DFT-PBEsol run on tetragonal ZnCdSe2 in P-4m2 finished: volume = 25.2 Å3/atom
DFT (LDA) run on trigonal Nb3TaN4 in P3m1, at 3 GPa finished: volume = 10.4 Å3/atom
DFT-r2SCAN run on monoclinic Mo5W3N8 in Cm, -2% biaxial strain in the (001) plane finished: volume = 9.9 Å3/atom
DFT-r2SCAN run on trigonal K2GeF6, +1% uniaxial strain along [0001] finished: volume = 14.0 Å3/atom [observed: unstrained K2GeF6 (P-3m1): volume = 14.13 Å³/atom (diffraction)]
DFT-PBEsol run on shandite Pb2Ni3S2, +3% biaxial strain in the (0001) plane finished: volume = 17.8 Å3/atom [observed: unstrained Pb2Ni3S2 (R-3m): volume = 17.51 Å³/atom (diffraction)]
SevenNet-l3i5 (machine-learned potential) run on trigonal AlInSb2 in P3m1 finished: volume = 33.1 Å3/atom
DFT-PBE run on monoclinic AgAu3Pd4 in C2/m finished: volume = 16.5 Å3/atom
GFN1-xTB (tight binding) run on hexagonal diamond Sn in P63/mmc finished: volume = 34.5 Å3/atom [observed: Sn (I41/amd): volume = 27.06 Å³/atom (298 K, diffraction)]
DFT (LDA) run on α-GeSe in Pnma finished: volume = 21.6 Å3/atom [observed: volume = 22.91 Å³/atom (diffraction)]
DFT-PBE run on orthorhombic NbTaV2O8 in C222, -1.5% biaxial strain in the (001) plane finished: volume = 12.3 Å3/atom
DFT-r2SCAN run on orthorhombic ZrGe2SiO8 in Pmmm finished: volume = 9.9 Å3/atom
DFT-PBE run on tetragonal Al2CuRuNi2 in P-4m2, at 10 GPa finished: volume = 14.3 Å3/atom
DFT-PBEsol run on orthorhombic ZrHf2Se6 in Immm finished: volume = 22.4 Å3/atom
PET-OMat-S (machine-learned potential) run on rhombohedral ZrMnO3 in R-3, -0.8% uniaxial strain along [1-100] finished: volume = 12.6 Å3/atom
r2SCAN+D3(BJ) run on hexagonal BiTeCl in P63mc, +0.8% biaxial strain in the (0001) plane finished: volume = 33.1 Å3/atom
MACE-MPA-0 (machine-learned potential) run on orthorhombic VTiNb2Si4 in Pmm2, +2.4% uniaxial strain along [100] (remark: doubtful: it relaxed to a cell whose proportions differ from the given one's by over 8%) finished: volume = 15.0 Å3/atom
PET-OMAD-S (machine-learned potential) run on spinel Ni2CoS4 in Fd-3m, -1.2% biaxial strain in the (001) plane finished: volume = 13.8 Å3/atom
rev-vdW-DF2 run on orthorhombic MoWSTe3 in Pmc21, +3% biaxial strain in the (001) plane finished: volume = 24.8 Å3/atom
SevenNet-0 (machine-learned potential) run on protoenstatite (MgSiO3) finished: volume = 11.2 Å3/atom [observed: volume = 10.75 Å³/atom (diffraction)]
DFT-PBEsol run on t-HfO2, -1.2% biaxial strain in the (001) plane finished: volume = 10.6 Å3/atom [observed: unstrained HfO2 (P21/c): volume = 11.53 Å³/atom (diffraction)]
PET-MAD-S 1.6 (machine-learned potential) run on orthorhombic WHf3O8 in Cmmm, -0.5% biaxial strain in the (001) plane finished: volume = 12.2 Å3/atom
DFT-PBE run on monoclinic Au3RbS2 in C2/m, -2.25% uniaxial strain along [010] finished: volume = 29.3 Å3/atom
DFT (LDA) run on orthorhombic Al4InAs4Sb in Imm2, +1.2% uniaxial strain along [100] finished: volume = 24.7 Å3/atom
DFT-PBEsol run on cubic SnAuMgLi in F-43m finished: volume = 18.0 Å3/atom [observed: volume = 16.89 Å³/atom (diffraction)]